Computed values

RbTlSc2Te4 [P-6m2, No. 187]; GAM (remark: without LO-TO splitting); top zone-centre optical mode 213 cm-1
Fe9Co2Ni [P4/mmm, No. 123]; r2SCAN meta-GGA (remark: without LO-TO splitting); top zone-centre optical mode 319 cm-1
ordered GaP0.2As0.4Sb0.4 [I-4m2, No. 119]; GGA-PBEsol (remark: without LO-TO splitting); top zone-centre optical mode 328 cm-1
C4H5BrN2O [P-1]; rVV10 (remark: without LO-TO splitting); top zone-centre optical mode 3489 cm-1
C26H10F4S4 [P2_1/c, No. 14], at 2 GPa; HSE06+D3(BJ) (remark: doubtful: the cell isn't fully relaxed; without LO-TO splitting); top zone-centre optical mode 3290 cm-1
Mo3Pd5 [Pmm2, No. 25]; PET-OMat-S (machine-learned potential) (remark: without LO-TO splitting); top zone-centre optical mode 212 cm-1
ZnTiN2 [I-42d]; GGA-PBEsol (remark: without LO-TO splitting); top zone-centre optical mode 759 cm-1
ordered Ge0.5Sn0.5S0.5Te0.5 [I-4m2, No. 119]; PET-OMat-S (machine-learned potential) (remark: without LO-TO splitting); top zone-centre optical mode 185 cm-1
Cu2SnSb [P-6m2]; PET-OMat-S (machine-learned potential) (remark: without LO-TO splitting); top zone-centre optical mode 217 cm-1
Ga2NSb [P3m1], at 10 GPa; PET-OMat-S (machine-learned potential) (remark: without LO-TO splitting); top zone-centre optical mode 588 cm-1
Ru3Pt2Ni [C2/m, No. 12]; GGA-PBEsol (remark: without LO-TO splitting); top zone-centre optical mode 249 cm-1
TaRhNi4 [F-43m, No. 216]; HSE06 hybrid DFT (remark: without LO-TO splitting); top zone-centre optical mode 429 cm-1
Ga2BN3 [Imm2, No. 44], at 10 GPa; GAM (remark: without LO-TO splitting); top zone-centre optical mode 907 cm-1
Ba6SnO8 [Fm-3m, No. 225]; SevenNet-l3i5 (machine-learned potential) (remark: without LO-TO splitting); top zone-centre optical mode 425 cm-1
Cs2SI2Br4 [I4/mmm, No. 139]; PET-MAD-S 1.6 (machine-learned potential) (remark: without LO-TO splitting); top zone-centre optical mode 283 cm-1
PbHfSe3 [Amm2, No. 38]; GGA-PBEsol (remark: without LO-TO splitting); top zone-centre optical mode 220 cm-1
TaSnSe2 [P6_3/mmc, No. 194]; GGA-PBEsol (remark: without LO-TO splitting); top zone-centre optical mode 282 cm-1
zinc aluminate [P-42m, No. 111]; GGA-PBEsol (remark: without LO-TO splitting); top zone-centre optical mode 730 cm-1; vs observed: ZnAl2O4 (Fd-3m): highest zone-centre phonon 758 cm⁻¹ (single crystal, Raman)
VNi [P4/nmm, No. 129]; PET-OMat-S (machine-learned potential) (remark: without LO-TO splitting); top zone-centre optical mode 315 cm-1
YAgAl [C2/m, No. 12]; GGA-PBEsol (remark: without LO-TO splitting); top zone-centre optical mode 324 cm-1
Al2Si2O7 [Fd-3m, No. 227]; rigid-ion Morse (force field) (remark: without LO-TO splitting); top zone-centre optical mode 1078 cm-1
K2TeCl4Br2 [I4/mmm, No. 139]; GGA-PBEsol (remark: without LO-TO splitting); top zone-centre optical mode 278 cm-1
Li3AuZn [C2/c, No. 15]; PET-OMat-S (machine-learned potential) (remark: without LO-TO splitting); top zone-centre optical mode 414 cm-1
Hf2TaVS8 [P3m1, No. 156]; rVV10 (remark: without LO-TO splitting); top zone-centre optical mode 341 cm-1
tetrataenite (NiFe), +1.5% uniaxial strain parallel to [110]; r2SCAN meta-GGA (remark: without LO-TO splitting); top zone-centre optical mode 306 cm-1
Sc2TiO5 [Cmcm]; rigid-ion Morse (force field) (remark: without LO-TO splitting); top zone-centre optical mode 871 cm-1
NbAl5 [R32]; HSE06 hybrid DFT (remark: without LO-TO splitting); top zone-centre optical mode 387 cm-1
Sc2BiSe [Pmmn, No. 59]; HSE06 hybrid DFT (remark: without LO-TO splitting); top zone-centre optical mode 245 cm-1
HfIrPd [Cmcm, No. 63]; GGA-PBEsol (remark: without LO-TO splitting); top zone-centre optical mode 251 cm-1
Mg2PbGeO4 [Cm, No. 8]; MACE-MPA-0 (machine-learned potential) (remark: doubtful: it relaxed to a cell whose proportions differ from the given one's by over 8%; without LO-TO splitting); top zone-centre optical mode 490 cm-1
C18H14O2Se2 [P-1, No. 2]; rVV10 (remark: without LO-TO splitting); top zone-centre optical mode 3104 cm-1
Ti5Pt4Au [P4/mmm, No. 123]; PET-OMat-S (machine-learned potential) (remark: without LO-TO splitting); top zone-centre optical mode 273 cm-1